Relaxed structures from a DFT study of K on Pb's site in PbZrO3 (Pbam)

They can include metastable forms and reference structures, such as a clean host or a free molecule. Learned potentials proposed many of the starting structures, and made any amorphous part.

A periodic cell (1 K, 48 O, 15 Pb and 16 Zr atoms, net moment 1 μB), relaxed in HSE06:
80
Lattice="-5.9157 0 8.2202 5.9157 0 8.2202 0 11.8259 0" pbc="T T T"
O 0.167 2.809 1.813
O -0.104 8.914 1.753
Zr -1.406 7.385 2.022
Zr 1.389 4.427 2.064
O -0.019 5.9 2.226
O -0.185 11.619 2.422
K 1.407 1.472 4.11
O -1.512 1.794 4.109
O 1.658 4.156 4.11
Pb -1.822 4.415 4.105
Pb 1.848 7.3 4.116
O -1.588 7.981 4.108
O 1.296 9.981 4.111
Pb -0.962 10.32 4.133
O -2.933 5.948 5.733
O 2.968 5.912 5.824
O -0.162 11.642 5.801
O 2.921 0.01 6.037
O -0.006 5.915 5.994
O -3.02 0.046 6.064
Zr -1.544 1.479 6.119
Zr 4.365 1.449 6.167
Zr 1.391 4.429 6.156
Zr -1.408 7.382 6.201
Zr 1.579 10.34 6.19
Zr -4.368 10.375 6.172
O 0.159 2.821 6.408
O -2.78 3.101 6.422
O 3.121 3.075 6.396
O 2.79 8.741 6.397
O -3.132 8.759 6.419
O -0.129 8.942 6.438
O -1.18 1.168 8.224
O 4.741 1.163 8.218
Pb -4.741 1.585 8.181
Pb -1.797 4.329 8.25
Pb 4.12 4.332 8.189
O -4.151 4.75 8.218
O 1.767 4.754 8.224
O -1.755 7.086 8.217
O 4.153 7.079 8.223
Pb -4.139 7.463 8.244
Pb 1.782 7.46 8.209
Pb -1.164 10.314 8.172
O -4.737 10.687 8.233
O 1.18 10.678 8.207
Pb 1.174 1.586 8.26
Pb 4.752 10.31 8.277
O -2.787 3.084 10.049
O 3.142 3.108 10.021
O -3.116 8.753 10.041
O 2.796 8.77 10.018
O -0.166 9 10.049
O 0.181 2.841 10.073
Zr -1.557 1.446 10.274
Zr 4.367 1.475 10.321
Zr 1.421 4.461 10.287
Zr -1.393 7.385 10.28
Zr -4.344 10.337 10.255
Zr 1.548 10.372 10.271
O -3.01 0.02 10.403
O 2.87 0.068 10.369
O 0.031 5.935 10.419
O -2.956 5.92 10.612
O -0.033 11.819 10.64
O 2.974 5.953 10.706
Pb 1.148 1.457 12.323
O -1.389 1.795 12.33
O 1.655 4.086 12.33
Pb -1.857 4.433 12.322
Pb 1.816 7.414 12.338
O -1.617 7.706 12.331
O 1.332 10.044 12.33
Pb -1.098 10.355 12.336
O -0.022 -0.001 14.018
O 0.042 5.944 14.244
Zr 1.422 4.459 14.375
Zr -1.393 7.381 14.382
O 0.172 2.85 14.591
O -0.174 9.004 14.609

A periodic cell (1 K, 48 O, 15 Pb and 16 Zr atoms, charge +3), relaxed in HSE06 with forces of up to 0.10 eV/Å left:
80
Lattice="-5.9157 0 8.2202 5.9157 0 8.2202 0 11.8259 0" pbc="T T T"
O 0.08 2.875 1.906
O -0.33 9.109 1.945
Zr -1.431 7.317 2.044
Zr -1.428 1.509 2.136
Zr 1.414 4.426 2.065
O 0.06 6.003 2.229
O 0.06 11.795 2.468
Pb -0.989 10.334 3.765
Pb 1.799 7.329 3.99
K 1.476 1.514 4.107
O -1.533 1.738 4.143
O 1.297 9.936 4.132
O 1.693 4.253 4.167
O -1.55 8.225 4.167
Pb -1.737 4.384 4.286
O -0.469 11.243 5.692
O -2.976 5.995 5.799
O -0.202 5.722 5.929
O 2.772 0.083 6.072
Zr -1.569 1.426 6.138
O 2.732 6.206 6.07
O -3.211 0.201 6.169
Zr 4.325 1.42 6.201
Zr 1.377 4.43 6.151
Zr -1.418 7.362 6.215
Zr -4.348 10.304 6.169
Zr 1.555 10.326 6.192
O 0.212 2.751 6.433
O -2.728 3.103 6.389
O 3.121 3.149 6.493
O -2.949 8.866 6.538
O 2.971 8.909 6.538
O 0.337 8.401 6.843
Pb 1.979 7.361 7.874
Pb -4.698 1.423 8.109
O -1.156 1.082 8.216
Pb 4.212 4.268 8.226
O -4.163 4.691 8.247
O -1.748 7.014 8.24
O 4.237 7.07 8.245
Pb -4.099 7.441 8.229
Pb 4.731 10.311 8.181
Pb -1.229 10.375 8.246
O 1.159 10.761 8.214
O 4.68 1.152 8.262
Pb 1.231 1.553 8.258
Pb -1.748 4.347 8.258
O 1.706 5.185 8.288
O -4.703 10.624 8.262
O 2.464 8.467 9.694
O 3.055 3.017 9.946
O 0.115 2.965 10.006
O -3.189 8.666 10.086
O -2.78 3.053 10.175
O -0.274 9.092 10.189
Zr -1.454 1.451 10.284
Zr 1.464 4.443 10.348
Zr -1.391 7.345 10.285
Zr 1.508 10.287 10.263
Zr -4.276 10.374 10.264
O -2.798 11.717 10.379
O 0.157 0.06 10.612
O -2.911 5.876 10.583
O 0.096 5.991 10.577
O 3.331 11.289 10.713
O 3.063 5.946 10.864
Pb -1.782 4.293 12.181
Pb 1.669 7.245 12.295
O 1.339 10.008 12.344
Pb -1.104 10.296 12.268
O -1.387 1.782 12.361
O 1.614 4.097 12.362
O -1.638 7.692 12.353
Pb 1.193 1.418 12.531
O -0.088 11.785 14.13
O -0.025 5.843 14.23
Zr -1.319 7.375 14.343
Zr 1.417 4.42 14.411
O 0.198 2.772 14.608
O -0.049 8.915 14.622

A periodic cell (1 K, 48 O, 15 Pb and 16 Zr atoms, charge +2, net moment 1 μB), relaxed in HSE06:
80
Lattice="-5.9157 0 8.2202 5.9157 0 8.2202 0 11.8259 0" pbc="T T T"
O 0.079 2.879 1.867
O -0.316 9.068 1.946
Zr -1.508 1.468 2.11
Zr 1.403 4.404 2.065
Zr -1.417 7.306 2.062
O 0.061 5.981 2.205
O 0.002 11.778 2.409
Pb -1.033 10.356 3.884
Pb 1.808 7.324 3.986
K 1.438 1.489 4.106
O -1.515 1.714 4.135
O 1.679 4.233 4.171
O -1.583 7.949 4.157
O 1.303 9.974 4.163
Pb -1.751 4.365 4.283
O -2.993 5.973 5.826
O -0.326 11.386 5.884
O -0.214 5.672 5.97
O 2.828 0.077 6.081
O -3.156 0.175 6.149
O 2.727 6.198 6.053
Zr -1.538 1.431 6.151
Zr 4.354 1.44 6.193
Zr 1.398 4.421 6.156
Zr -1.403 7.325 6.208
Zr -4.331 10.312 6.161
Zr 1.585 10.353 6.202
O -2.707 3.124 6.369
O 0.222 2.753 6.452
O 3.13 3.142 6.511
O -2.92 8.863 6.504
O 2.988 8.902 6.569
O 0.337 8.385 6.834
Pb 1.996 7.369 7.88
O -1.193 1.108 8.245
O 4.736 1.161 8.234
Pb -4.718 1.452 8.171
Pb 4.227 4.289 8.249
Pb -1.742 4.352 8.243
O -4.157 4.681 8.246
O 4.225 7.05 8.234
Pb -4.093 7.441 8.237
Pb 4.745 10.322 8.22
Pb -1.224 10.394 8.218
O 1.136 10.748 8.216
Pb 1.235 1.548 8.284
O 1.697 5.195 8.285
O -1.768 6.997 8.253
O -4.69 10.617 8.259
O 2.487 8.491 9.715
O 3.044 3.031 9.916
O 0.12 2.941 10.017
O -3.21 8.665 10.1
O -2.784 3.064 10.195
O -0.29 9.085 10.189
Zr 1.522 10.323 10.239
Zr -1.483 1.447 10.296
Zr 1.452 4.455 10.347
Zr -1.391 7.357 10.288
Zr -4.323 10.365 10.287
O 3.131 11.578 10.404
O -2.852 11.733 10.425
O 0.079 0.028 10.644
O -2.93 5.883 10.605
O 0.06 5.966 10.566
O 3.039 5.91 10.811
Pb -1.785 4.32 12.158
Pb -1.1 10.318 12.234
Pb 1.768 7.289 12.304
O 1.431 10.029 12.321
O -1.386 1.8 12.367
O 1.621 4.091 12.359
O -1.66 7.682 12.356
Pb 1.203 1.405 12.518
O -0.053 11.786 14.085
O -0.04 5.829 14.245
Zr -1.311 7.381 14.342
Zr 1.417 4.423 14.408
O 0.221 2.761 14.603
O -0.021 8.905 14.595

A periodic cell (1 K, 48 O, 15 Pb and 16 Zr atoms, charge +1), relaxed in DD-RSH-CAM with forces of up to 0.13 eV/Å left:
80
Lattice="-5.9157 0 8.2202 5.9157 0 8.2202 0 11.8259 0" pbc="T T T"
O 0.115 2.867 1.854
O -0.307 9.01 1.931
Zr 1.396 4.418 2.069
Zr -1.401 7.283 2.078
O 0.051 5.943 2.171
O -0.029 11.779 2.287
Pb -1.107 10.407 3.939
Pb 1.849 7.367 3.97
K 1.399 1.487 4.102
O -1.472 1.679 4.121
O 1.679 4.239 4.174
O -1.614 7.72 4.157
O 1.281 10.044 4.171
Pb -1.794 4.308 4.313
O -2.988 5.922 5.879
O -0.208 5.656 6.027
O -0.172 11.56 6.009
O -3.061 0.097 6.102
O 2.877 0.081 6.083
O 2.719 6.224 6.062
Zr -1.493 1.38 6.155
Zr 4.362 1.445 6.2
Zr 1.41 4.431 6.154
Zr -1.384 7.283 6.201
Zr -4.319 10.338 6.157
Zr 1.594 10.415 6.193
O -2.685 3.12 6.313
O -2.954 8.814 6.441
O 0.222 2.804 6.474
O 3.133 3.148 6.497
O 2.961 8.899 6.567
O 0.308 8.383 6.846
Pb 2.013 7.404 7.875
O 4.733 1.271 8.223
Pb -4.794 1.559 8.237
Pb -1.764 4.283 8.183
O -4.151 4.549 8.249
O 4.202 7.084 8.224
Pb -4.062 7.564 8.238
Pb 4.804 10.239 8.23
Pb -1.131 10.345 8.232
O -4.656 10.478 8.244
O 1.148 10.685 8.237
O -1.228 1.199 8.266
Pb 1.181 1.552 8.297
Pb 4.176 4.281 8.269
O 1.721 5.197 8.28
O -1.79 7.049 8.259
O 2.489 8.511 9.723
O 3.056 3.059 9.926
O 0.146 2.916 10.037
O -3.214 8.685 10.142
O -0.305 9.072 10.189
Zr 1.541 10.336 10.233
Zr -1.501 1.419 10.303
Zr 4.379 1.445 10.316
O -2.755 3.086 10.258
Zr 1.443 4.47 10.342
Zr -1.388 7.332 10.277
Zr -4.361 10.392 10.306
O 3.037 11.687 10.328
O -2.911 11.777 10.429
O 0.015 5.923 10.526
O -2.958 5.902 10.611
O 0.022 11.812 10.588
O 3.002 5.893 10.753
Pb -1.81 4.294 12.112
Pb -1.047 10.26 12.224
Pb 1.889 7.281 12.345
O 1.387 10.054 12.311
O -1.336 1.791 12.373
O 1.628 4.121 12.36
O -1.672 7.667 12.351
Pb 1.155 1.454 12.551
O -0.001 11.819 14.129
O -0.025 5.851 14.282
Zr -1.315 7.372 14.34
Zr 1.404 4.447 14.416
O 0.244 2.763 14.566
O -0.065 8.93 14.571

A periodic cell (1 K, 48 O, 15 Pb and 16 Zr atoms, charge -1), relaxed in DD-RSH-CAM:
80
Lattice="-5.9157 0 8.2202 5.9157 0 8.2202 0 11.8259 0" pbc="T T T"
O 0.162 2.855 1.814
O -0.182 8.963 1.848
Zr 1.394 4.461 2.066
Zr -1.407 7.345 2.061
O -0.007 5.905 2.16
O -0.069 11.74 2.265
K 1.382 1.501 4.107
O -1.466 1.742 4.107
O 1.668 4.171 4.108
Pb -1.891 4.322 4.093
Pb 1.895 7.435 4.109
O -1.649 7.704 4.108
O 1.281 10.072 4.108
Pb -1.063 10.371 4.11
O -2.958 5.91 5.842
O 2.96 5.92 5.857
O -0.068 11.741 5.948
O 2.938 0.013 6.029
O -2.976 0.01 6.075
Zr -1.518 1.434 6.121
Zr 1.394 4.46 6.148
O 0.001 5.911 6.056
Zr 4.364 1.432 6.158
Zr -1.406 7.343 6.154
Zr -4.361 10.396 6.159
Zr 1.548 10.401 6.155
O 3.144 3.078 6.329
O -3.157 8.742 6.335
O 2.747 8.738 6.327
O 0.161 2.856 6.401
O -2.762 3.09 6.364
O -0.186 8.966 6.363
O -1.211 1.31 8.238
O 4.7 1.312 8.197
Pb -4.801 1.666 8.211
Pb 1.115 1.663 8.219
Pb -1.838 4.238 8.209
Pb 4.08 4.242 8.225
O -4.166 4.612 8.216
O 1.754 4.61 8.219
O -1.762 7.226 8.217
O 4.153 7.221 8.217
Pb -4.084 7.569 8.239
Pb 1.832 7.571 8.198
Pb -1.11 10.209 8.163
O -4.7 10.496 8.215
O 1.214 10.497 8.218
Pb 4.806 10.206 8.271
O 0.203 2.832 10.102
O -2.773 3.077 10.102
O 3.163 3.099 10.082
O -3.166 8.741 10.107
O 2.763 8.747 10.095
O -0.203 9.002 10.102
Zr -1.551 1.431 10.277
Zr 4.401 1.431 10.313
Zr 1.411 4.487 10.272
Zr -1.404 7.353 10.27
Zr -4.368 10.4 10.28
Zr 1.556 10.397 10.274
O -2.978 0.014 10.406
O 2.938 0.014 10.358
O 0.006 5.922 10.38
O -2.961 5.924 10.576
O 2.955 5.912 10.595
O -0.007 11.823 10.595
Pb 1.09 1.534 12.326
O -1.339 1.792 12.327
O 1.658 4.109 12.326
Pb -1.901 4.399 12.327
Pb 1.9 7.451 12.335
O -1.65 7.694 12.327
O 1.312 10.044 12.326
Pb -1.064 10.283 12.326
O -0.006 11.824 14.059
O 0.009 5.923 14.273
Zr 1.414 4.487 14.381
Zr -1.402 7.353 14.384
O 0.201 2.833 14.552
O -0.205 9.003 14.552

A periodic cell (1 K, 48 O, 15 Pb and 16 Zr atoms, net moment 1 μB), relaxed in DD-RSH-CAM:
80
Lattice="-5.9157 0 8.2202 5.9157 0 8.2202 0 11.8259 0" pbc="T T T"
O 0.175 2.818 1.829
O -0.13 8.927 1.787
Zr -1.4 7.356 2.025
Zr 1.384 4.445 2.068
O -0.017 5.902 2.202
O -0.173 11.634 2.423
K 1.386 1.488 4.111
O -1.509 1.804 4.11
O 1.669 4.184 4.11
Pb -1.856 4.34 4.103
Pb 1.887 7.329 4.119
O -1.597 7.956 4.108
O 1.288 9.987 4.111
Pb -0.934 10.293 4.133
O -2.942 5.96 5.771
O -0.157 11.652 5.803
O 2.958 5.922 5.863
O 2.906 0.023 6.03
O -0.006 5.912 6.019
O -3.011 0.05 6.083
Zr -1.549 1.463 6.112
Zr 4.353 1.42 6.17
Zr 1.387 4.444 6.152
Zr -1.4 7.353 6.197
Zr -4.362 10.407 6.172
Zr 1.582 10.356 6.182
O 3.143 3.08 6.346
O 0.17 2.825 6.393
O -2.758 3.108 6.377
O -3.147 8.766 6.384
O 2.782 8.75 6.377
O -0.15 8.95 6.403
O -1.197 1.274 8.224
O 4.722 1.266 8.219
Pb -4.788 1.665 8.18
Pb 4.089 4.254 8.192
O -4.157 4.636 8.216
O 1.759 4.639 8.225
O -1.74 7.185 8.214
O 4.168 7.176 8.225
Pb -4.089 7.534 8.236
Pb 1.831 7.534 8.215
Pb -1.121 10.22 8.184
O -4.728 10.587 8.232
O 1.189 10.578 8.207
Pb 1.127 1.667 8.262
Pb -1.828 4.25 8.25
Pb 4.795 10.22 8.261
O 2.78 8.774 10.048
O 0.199 2.843 10.109
O -2.769 3.085 10.1
O 3.162 3.111 10.068
O -3.127 8.759 10.059
O -0.185 8.995 10.091
Zr -1.568 1.413 10.271
Zr 4.364 1.457 10.328
Zr 1.422 4.489 10.287
Zr -1.393 7.354 10.283
Zr -4.342 10.353 10.262
Zr 1.553 10.404 10.27
O -3.021 0.027 10.409
O 2.886 0.065 10.352
O 0.025 5.93 10.399
O -2.963 5.926 10.573
O -0.036 11.818 10.592
O 2.968 5.961 10.668
Pb 1.087 1.536 12.32
O -1.368 1.777 12.33
O 1.67 4.106 12.33
Pb -1.892 4.358 12.321
Pb 1.864 7.465 12.342
O -1.639 7.691 12.331
O 1.32 10.062 12.33
Pb -1.056 10.295 12.337
O -0.03 11.821 14.064
O 0.034 5.936 14.261
Zr 1.423 4.484 14.374
Zr -1.391 7.351 14.38
O 0.192 2.848 14.557
O -0.19 8.999 14.568

A periodic cell (1 K, 48 O, 15 Pb and 16 Zr atoms, charge +2, net moment 1 μB), relaxed in DD-RSH-CAM with forces of up to 0.16 eV/Å left:
80
Lattice="-5.9157 0 8.2202 5.9157 0 8.2202 0 11.8259 0" pbc="T T T"
O 0.107 2.861 1.867
O -0.346 9.07 2.01
Zr 1.387 4.412 2.066
Zr -1.414 7.281 2.065
O 0.049 5.959 2.201
O -0.024 11.76 2.38
Pb -0.958 10.325 3.904
Pb 1.849 7.329 3.97
K 1.408 1.491 4.105
O -1.506 1.718 4.13
O 1.688 4.248 4.172
O -1.594 7.877 4.178
O 1.31 9.996 4.165
Pb -1.784 4.322 4.287
O -2.977 5.945 5.861
O -0.3 11.395 5.864
O -0.197 5.674 6.009
O -3.126 0.144 6.126
O 2.838 0.072 6.097
Zr -1.561 1.423 6.15
Zr 1.398 4.416 6.15
O 2.728 6.223 6.085
Zr 4.343 1.428 6.197
Zr -1.372 7.295 6.212
Zr -4.325 10.332 6.156
Zr 1.621 10.344 6.208
O -2.704 3.115 6.337
O 0.221 2.772 6.444
O 3.122 3.136 6.503
O -2.968 8.823 6.472
O 2.984 8.899 6.565
O 0.341 8.379 6.844
Pb 2.014 7.376 7.884
O -1.189 1.152 8.234
O 4.728 1.238 8.234
Pb -4.791 1.554 8.19
Pb -1.781 4.325 8.228
O -4.155 4.583 8.25
O 4.23 7.103 8.239
Pb -4.054 7.532 8.22
Pb 4.785 10.279 8.22
O 1.118 10.73 8.198
Pb 1.193 1.559 8.289
Pb 4.18 4.254 8.254
O 1.729 5.183 8.293
O -1.776 7.048 8.256
Pb -1.165 10.339 8.263
O -4.681 10.502 8.256
O 2.469 8.515 9.69
O 3.064 3.06 9.944
O 0.137 2.934 10.036
O -3.209 8.685 10.119
O -2.754 3.088 10.235
O -0.309 9.084 10.185
Zr 1.538 10.342 10.227
Zr -1.485 1.427 10.287
Zr 4.383 1.447 10.335
Zr -1.379 7.332 10.288
Zr -4.312 10.389 10.281
Zr 1.446 4.464 10.352
O 3.079 11.636 10.351
O -2.886 11.769 10.4
O 0.038 5.939 10.532
O 0.044 0.006 10.581
O -2.941 5.891 10.594
O 3.023 5.931 10.799
Pb -1.81 4.281 12.116
Pb -1.045 10.256 12.234
O 1.39 10.069 12.305
O -1.364 1.774 12.367
O 1.64 4.121 12.363
Pb 1.857 7.295 12.367
O -1.665 7.668 12.35
Pb 1.145 1.436 12.545
O -0.03 11.816 14.139
O -0.008 5.865 14.268
Zr -1.307 7.375 14.343
Zr 1.404 4.449 14.41
O 0.225 2.774 14.574
O -0.063 8.941 14.555

A periodic cell (48 O, 16 Pb and 16 Zr atoms), relaxed in DD-RSH-CAM:
80
Lattice="-5.9157 0 8.2202 5.9157 0 8.2202 0 11.8259 0" pbc="T T T"
O 0.228 2.813 1.899
O -0.227 9.032 1.934
Zr 1.411 4.472 2.049
Zr -1.397 7.325 2.046
O 0.038 5.934 2.144
O 0.006 0.011 2.388
Pb 1.904 7.451 4.028
Pb -1.089 10.249 3.966
Pb 1.072 1.51 4.077
O -1.308 1.785 4.106
O 1.688 4.174 4.11
O -1.638 7.683 4.107
O 1.303 10.052 4.103
Pb -1.867 4.341 4.214
O 0.009 0.026 5.893
O -2.939 5.896 5.898
O 2.922 5.983 6.02
O -2.993 0.024 6.073
O 2.952 0.011 6.058
Zr -1.545 1.403 6.149
Zr 1.425 4.492 6.143
O -0.012 5.899 6.073
Zr -1.411 7.346 6.143
Zr 1.543 10.393 6.144
Zr 4.362 1.421 6.159
Zr -4.36 10.368 6.156
O 0.2 2.852 6.342
O -2.72 3.106 6.291
O 2.781 8.781 6.339
O 3.16 3.079 6.361
O -3.126 8.761 6.386
O -0.166 8.976 6.375
Pb 1.868 7.486 8.082
O 4.731 1.318 8.22
O -1.223 1.359 8.222
Pb -4.793 1.624 8.191
Pb 1.13 1.676 8.165
Pb 4.079 4.25 8.174
Pb -1.803 4.257 8.173
O -4.14 4.55 8.221
O 1.751 4.585 8.224
O -1.742 7.224 8.226
O 4.2 7.317 8.226
Pb -4.054 7.53 8.204
Pb -1.111 10.144 8.191
Pb 4.773 10.13 8.184
O -4.73 10.521 8.224
O 1.206 10.53 8.223
O 0.21 2.827 10.114
O 3.161 3.076 10.07
O -3.175 8.732 10.12
O -0.207 9.001 10.117
O -2.699 3.13 10.181
O 2.742 8.729 10.184
Zr -1.522 1.419 10.271
Zr 4.36 1.444 10.274
Zr 1.438 4.454 10.28
Zr -1.378 7.325 10.269
Zr -4.353 10.401 10.266
Zr 1.561 10.384 10.261
O -2.962 0.018 10.389
O 0.014 5.894 10.399
O 2.98 11.809 10.385
O -2.959 5.932 10.556
O 2.963 5.932 10.565
O -0.007 11.822 10.611
Pb -1.844 4.283 12.189
Pb 1.889 7.466 12.186
O -1.304 1.812 12.336
O 1.675 4.132 12.336
O -1.647 7.666 12.328
O 1.305 10.044 12.332
Pb -1.062 10.287 12.303
Pb 1.096 1.52 12.369
O 0 0.007 14.068
O 0.004 5.907 14.317
Zr 1.409 4.487 14.378
Zr -1.391 7.34 14.358
O 0.228 2.813 14.551
O -0.186 9.002 14.559

A periodic cell (1 K, 48 O, 15 Pb and 16 Zr atoms, charge +3), relaxed in DD-RSH-CAM with forces of up to 0.10 eV/Å left:
80
Lattice="-5.9157 0 8.2202 5.9157 0 8.2202 0 11.8259 0" pbc="T T T"
O 0.097 2.869 1.928
Zr -1.422 7.311 2.033
O -0.345 9.107 1.964
Zr -1.402 1.522 2.144
Zr 1.403 4.443 2.063
O 0.053 5.991 2.217
O 0.041 11.784 2.45
Pb -0.978 10.321 3.756
Pb 1.833 7.355 3.982
K 1.458 1.509 4.106
O -1.521 1.734 4.14
O 1.294 9.943 4.122
O 1.698 4.264 4.165
O -1.532 8.221 4.184
Pb -1.767 4.373 4.298
O -0.46 11.245 5.66
O -2.948 5.976 5.807
O -0.181 5.738 5.954
O 2.769 0.073 6.081
Zr -1.581 1.407 6.127
Zr 1.375 4.429 6.139
O 2.742 6.223 6.096
O -3.192 0.175 6.155
Zr 4.292 1.406 6.205
Zr -1.389 7.358 6.219
Zr -4.34 10.31 6.172
Zr 1.553 10.316 6.186
O 0.211 2.772 6.432
O -2.731 3.091 6.363
O 3.105 3.141 6.49
O -2.992 8.829 6.515
O 2.953 8.903 6.524
O 0.343 8.401 6.849
Pb 1.995 7.372 7.867
Pb -4.768 1.445 8.06
O -1.155 1.118 8.209
Pb 4.168 4.232 8.224
Pb -1.782 4.305 8.24
O -4.155 4.623 8.25
O -1.749 7.061 8.242
O 4.245 7.121 8.241
Pb -4.056 7.504 8.235
Pb 4.755 10.266 8.17
O 1.141 10.741 8.205
O 4.671 1.227 8.26
Pb 1.19 1.559 8.268
O 1.733 5.193 8.3
Pb -1.175 10.352 8.296
O -4.702 10.546 8.257
O 2.444 8.478 9.668
O 0.132 2.965 10.028
O 3.078 3.05 9.968
O -3.185 8.68 10.107
O -2.745 3.078 10.216
O -0.286 9.092 10.206
Zr -1.458 1.423 10.284
Zr -1.376 7.322 10.283
Zr 1.515 10.282 10.268
Zr -4.28 10.386 10.265
Zr 1.464 4.445 10.35
O -2.825 11.74 10.356
O 0.145 0.055 10.551
O -2.915 5.883 10.571
O 0.092 5.979 10.567
O 3.33 11.241 10.746
O 3.066 5.973 10.87
Pb -1.806 4.254 12.126
Pb 1.716 7.214 12.337
O -1.642 7.689 12.35
O 1.29 10.049 12.344
Pb -1.08 10.212 12.291
O -1.374 1.748 12.365
O 1.638 4.143 12.364
Pb 1.132 1.428 12.552
O -0.059 0.008 14.203
O 0.026 5.89 14.238
Zr -1.315 7.361 14.346
Zr 1.41 4.433 14.414
O 0.2 2.791 14.573
O -0.104 8.96 14.579
